DFT results

Compound	Space group	Case	experimental value	Theory	Remark	Result
monoclinic TiZrLaLiO6	P2/m, no. 10	-	-	PBE+U	doubtful	average electron effective mass 0.82 m₀
rhombohedral MgCaF2I2	R-3m, no. 166	-	-	HSE06@PBE	-	calculated Eg 4.27 eV
In3Na5O4	Fmmm	-	-	DFT (PBE)	-	electronic density of states near the Fermi level (within about 0.4 eV) 0.309 states/eV per atom
HfSnGeSi3N8	Pm	at 4.5 GPa	-	WC	-	average electron effective mass 0.41 m₀
alpha-LiAlO2	R-3m	+2% biaxial strain in the (0001) plane	unstrained LiAlO2 (P41212): volume 10.43 Å³/atom (345 K, diffraction)	rigid-ion Morse (force field)	-	cell volume per atom 8.2 Å3/atom
NaLiI2O6	Pc	-	-	DFT (PBEsol)	-	average electron effective mass 0.81 m₀
CsCl-type AuMg	-	biaxial ε∥ = -3%, (111) plane	-	DFT (PBE)	-	calculated Eg 0.00 eV
orthorhombic Zr2HfSiS8	Pmm2, no. 25	-	-	SCAN	-	electronic density of states near the Fermi level (within about 0.4 eV) 0.303 states/eV per atom
Cu2InScO4	P2/m	-	-	DFT (PBEsol)	-	cell volume per atom 13.2 Å3/atom
hexagonal CuCo5	P-6m2, no. 187	biaxial ε∥ = -3%, (0001) plane	-	DFT-LDA	-	calculated Eg 0.00 eV
Ga4Al2P3Sb3	P-4m2	+1.2% uniaxial strain along [110]	-	DFT (PBE)	-	calculated lowest direct band-gap energy E_dir 0.223 eV
In2AlN3	Cmc21	+2.25% biaxial strain in the (100) plane	-	SevenNet-0 (machine-learned potential)	-	cell volume per atom 14.5 Å3/atom
trigonal Al4In2PAs5	P3m1, no. 156	+5.4% shear, axes [1-100] and [11-20]	-	rSCAN	-	calculated Eg 0.00 eV
Ga6Se7	P21/m	+0.5% biaxial strain in the (001) plane	-	DFT (PBEsol)	-	cell volume per atom 21.2 Å3/atom
VSi2	P6422	on the lattice of NbSi2	-	DFT (PBE)	-	electronic density of states near the Fermi level (within about 0.2 eV) 0.612 states/eV per atom
CaCdBe6S8	P-42m	-	-	r2SCAN meta-GGA	-	enthalpy of formation -1.11 eV atom⁻¹
ReWS4	-	2D slab	-	r2SCAN meta-GGA	-	electronic density of states near the Fermi level (within about 0.2 eV) 0.525 states/eV per atom
tetragonal SnGeSi6	P-42m, no. 111	-	-	DFT (PBE)	-	second-order elastic constant C44 62.87 GPa; Voigt-Reuss-Hill Poisson ratio ν_VRH 0.217; theoretical Vickers hardness (Hv, empirical model) 7.940 GPa; longitudinal wave velocity of the polycrystalline aggregate 6.617 km/s; polycrystalline shear wave velocity 3.979 km/s; ΘD (elastic) 464.2 K
rhombohedral In2Li2RbCs3I12	R3m, no. 160	-	-	PET-MAD-S 1.6 (machine-learned potential)	-	second-order elastic constant C44 3.50 GPa; Voigt-Reuss-Hill Poisson ratio ν_VRH 0.291; longitudinal wave velocity of the polycrystalline aggregate 2.188 km/s; polycrystalline shear wave velocity 1.188 km/s; ΘD (elastic) 114.3 K
trigonal AlGdO3	P3m1, no. 156	-	AlGdO3 (orthorhombic perovskite, Pnma): bulk modulus 191 GPa (single crystal, single-crystal XRD)	rigid-ion Morse (force field)	doubtful: it relaxed to a cell whose proportions differ from the given one's by over 8%	incompressibility 112 GPa
orthorhombic In4Ni	Ccce, no. 68	+2% (001) biaxial strain, out-of-plane dimension fixed	-	SevenNet-l3i5 (machine-learned potential)	-	energy difference ΔE with respect to the unstrained lattice 5.297 meV/atom; average in-plane stress (tensile positive) 1.733 GPa
orthorhombic Al2Ga2InP5	Imm2, no. 44	-	-	DFT-LDA	-	cell volume per atom 20.8 Å3/atom
trigonal PbSi7C4Ge4	P3m1, no. 156	-	-	PET-OMAD-S (machine-learned potential)	-	enthalpy of formation 0.24 eV atom⁻¹
orthorhombic SnGe2O6	C222, no. 21	pressurized to 5 GPa	-	DFT (PBE)	-	unit-cell edge length a 5.440 Å; b-axis lattice constant 9.223 Å; c lattice constant 6.249 Å; density ρ 3.813 g/cm3; mean nearest-neighbour distance 1.756 Å; d_min(Sn–first shell) 1.934 Å
β-InSe	P63/mmc	-4.5% biaxial strain in the (0001) plane	unstrained InSe (phase not stated): electron mass 0.143 m_e	DFT-LDA	-	average electron effective mass 0.10 m₀
In5Al3N8	C2/m	+1% biaxial strain in the (010) plane	-	DFT (PBEsol)	-	calculated Eg 1.06 eV
tetragonal Na3AsTe4	P-421c, no. 114	-	-	DFT (PBEsol)	doubtful: it includes the strain energy of another functional's geometry	enthalpy of formation -0.45 eV atom⁻¹
tetragonal NbRuSr2O6	I4/m, no. 87	biaxial ε∥ = -1.5%, (001) plane	-	DFT (PBE)	-	ε⊥ (normal to the (001) plane) 1.132 %
rhombohedral HgCdSTe	R3m, no. 160	biaxial ε∥ = -1.5%, (0001) plane	-	DFT (PBE)	-	unit-cell edge length a 4.396 Å; c lattice constant 22.11 Å; density ρ 6.365 g/cm3; mean nearest-neighbour distance 2.636 Å; d_min(S–first shell) 2.543 Å; maximum distance from S to its first-shell neighbors 2.661 Å
Fe12As3P4	P-6	-	-	DFT (PBE)	-	enthalpy of formation -0.29 eV atom⁻¹
hexagonal LiNaS2	P63/mmc, no. 194	biaxial ε∥ = +3%, (0001) plane	-	PET-OMAD-S (machine-learned potential)	-	energy difference ΔE with respect to the unstrained lattice 7.202 meV/atom; average in-plane stress (tensile positive) 1.931 GPa
rhombohedral Na3SI	R3m, no. 160	-	-	r2SCAN+D3(BJ)	-	enthalpy of formation -1.41 eV atom⁻¹